{"formula": "PbSi3C6", "sg": "Cm", "case": "at 10 GPa", "xc": "PET-OMat-S (machine-learned potential)", "mean atomic volume [Å³/atom]": 10.4}
{"formula": "Pb3Sn2S3Se2", "sg": "R3m", "xc": "HSE06", "formation energy per atom [eV/atom]": -0.49}
{"formula": "Al2BP3", "sg": "Imm2", "case": "(001)-plane biaxial strain: +0.75%", "xc": "PBEsol", "mean atomic volume [Å³/atom]": 17.3}
{"formula": "Co2Pt", "sg": "P-3m1", "xc": "r2SCAN+rVV10", "density of states N(E) averaged over approximately EF ± 0.4 eV [states/eV per atom]": 0.842, "spin polarization near EF [%]": -65.23, "largest atomic spin magnetic moment [μ_B]": 2.015}
{"formula": "Ta3In", "sg": "P4/mmm", "xc": "HSE12s", "lowest q = 0 optical phonon frequency ν_opt (minus sign if imaginary) [cm-1]": 114.2}
{"formula": "V4GaGe", "sg": "P4/mmm", "xc": "SevenNet-l3i5 (machine-learned potential)", "C44 [GPa]": 61.54, "Poisson's ratio (Voigt–Reuss–Hill average)": 0.333, "polycrystalline P-wave velocity [km/s]": 5.234, "polycrystalline transverse sound velocity [km/s]": 2.619, "Debye temperature ΘD from the average sound velocity [K]": 363.7}
{"formula": "BaCaGe2O6", "sg": "Fm-3m", "xc": "MACE-MPA-0 (machine-learned potential)", "K0 [GPa]": 167}
{"formula": "MoCo3Si4", "sg": "R3", "xc": "PBEsol", "K0 [GPa]": 212}
{"formula": "In2PBi", "sg": "I-42d", "xc": "HSE06", "mean atomic volume [Å³/atom]": 31.3}
{"formula": "K2TeBr6", "sg": "I4/m", "case": "on the lattice of Rb2TeBr6", "xc": "GW (G0W0 from r2SCAN)", "calculated smallest direct gap [eV]": 4.160}
{"formula": "La6Sb2BiAs3", "sg": "C2", "xc": "PET-OMat-S (machine-learned potential)", "polycrystalline transverse sound velocity [km/s]": 2.174, "Debye temperature ΘD from the average sound velocity [K]": 225.2}
{"formula": "NiPt2Te6", "sg": "R-3", "xc": "rMS-RPBEl", "density of states N(E) averaged over approximately EF ± 0.4 eV [states/eV per atom]": 0.442, "PtTe2–NiTe2 mixing energy (P-3m1 endmembers as reference) [meV per atom]": 5.979}
{"formula": "CdAlInSeTe3", "sg": "P1", "xc": "r²SCAN", "direction-averaged optical dielectric constant": 7.365, "zero-frequency electronic refractive index (directional average)": 2.714}
{"formula": "MoCo3", "sg": "I4/mmm", "case": "on the lattice of MoPt3", "xc": "r²SCAN", "remark": "doubtful; without LO-TO splitting", "highest phonon wavenumber at q = 0 (without LO–TO splitting) [cm-1]": 158}
{"formula": "Al3N2P", "sg": "P3m1", "case": "strained +3% in shear between [0001] and [11-20]", "xc": "HISS", "remark": "doubtful", "calculated band gap Eg [eV]": 0.39}
{"formula": "BaSrTe2", "sg": "R3m", "xc": "PBEsol", "formation energy per atom [eV/atom]": -1.71}
{"formula": "RuIn3", "sg": "P42/mnm", "case": "ε_[110] = +0.8%, uniaxial", "xc": "MACE-MPA-0 (machine-learned potential)", "mean atomic volume [Å³/atom]": 22.8}
{"formula": "Mo3Cu", "sg": "Pm-3n", "xc": "PET-OMat-S (machine-learned potential)", "mean atomic volume [Å³/atom]": 14.9}
{"formula": "Ge3SeTe2", "sg": "P3m1", "xc": "PBEsol+SOC", "remark": "doubtful: the gap is so narrow that the bands may be inverted", "hole conductivity effective mass (directional harmonic mean) [m0]": 0.180}
{"formula": "VMo2N3", "sg": "R32", "xc": "PBEsol", "density of states N(E) averaged over approximately EF ± 0.4 eV [states/eV per atom]": 0.510, "G_VRH [GPa]": 226.2, "isotropic Young's modulus in the Voigt–Reuss–Hill (VRH) scheme [GPa]": 564.8, "highest Γ-point phonon frequency of the simulation cell [cm-1]": 608.3, "MoN–VN mixing energy (P-6m2 endmembers as reference) [meV per atom]": -28.22, "Poisson's ratio (Voigt–Reuss–Hill average)": 0.249}
{"formula": "rock-salt HfN", "sg": "Fm-3m", "case": "ε_[111] = +0.8%, uniaxial", "xc": "r²SCAN", "density of states N(E) averaged over approximately EF ± 0.2 eV [states/eV per atom]": 0.297, "average Fermi velocity [10⁵ m/s]": 11.06, "direction-averaged ωp [eV]": 9.281, "ħω_p,ab [eV]": 9.252, "Drude plasma energy ħω_p along the c axis [eV]": 9.339, "directionally averaged resistivity–mean free path product [10⁻¹⁶ Ω m²]": 6.660, "measured": "HfN (Fm-3m): plasma energy 7.3 eV (film, 295 K, Drude-Lorentz fit to published optical spectra), plasma energy 8.01 eV (film, 295 K, Drude-Lorentz fit to published optical spectra)"}
{"formula": "Ir3Ru", "sg": "P4/mmm", "xc": "LDA", "mean atomic volume [Å³/atom]": 13.7}
{"formula": "HfNH", "sg": "F-43m", "xc": "rev-vdW-DF2", "mean atomic volume [Å³/atom]": 9.9}
{"formula": "TiMoReS6", "sg": "Cm", "case": "at 4.5 GPa", "xc": "r2SCAN+D3(BJ)", "mean atomic volume [Å³/atom]": 16.6}
{"formula": "Tl2HfCl2Br4", "sg": "C2/m", "xc": "MS2", "remark": "doubtful: it includes the strain energy of another functional's geometry", "formation energy per atom [eV/atom]": -1.37}
{"formula": "AlAgCu2", "sg": "P4mm", "xc": "MACE-MPA-0 (machine-learned potential)", "G_VRH [GPa]": 24.08, "isotropic Young's modulus in the Voigt–Reuss–Hill (VRH) scheme [GPa]": 67.24, "C11 [GPa]": 109.5, "C12 [GPa]": 107.0, "C13 [GPa]": 102.1, "C33 [GPa]": 130.3}
{"formula": "ZrCl4", "sg": "I-42m", "case": "at 2 GPa", "xc": "r2SCAN+D3(BJ)", "lowest q = 0 optical phonon frequency ν_opt (minus sign if imaginary) [cm-1]": 91.10}
{"formula": "SrRuCdH6", "sg": "Cm", "xc": "rev-vdW-DF2", "calculated band gap Eg [eV]": 2.33}
{"formula": "NbCoPb", "sg": "F-43m", "xc": "PBEsol", "K0 [GPa]": 161}
{"formula": "Al2SbAs", "sg": "P-4m2", "case": "4 + 4 superlattice", "xc": "PET-OMat-S (machine-learned potential)", "formation energy per atom [eV/atom]": -0.29}
{"formula": "Sr3GeO4", "sg": "Amm2", "xc": "PBEsol", "lowest q = 0 optical phonon frequency ν_opt (minus sign if imaginary) [cm-1]": -281.3, "direction-averaged optical dielectric constant": 4.809, "zero-frequency electronic refractive index (directional average)": 2.193}
{"formula": "MgVO3", "sg": "Cmcm", "xc": "rSCAN", "largest atomic spin magnetic moment [μ_B]": 1.017}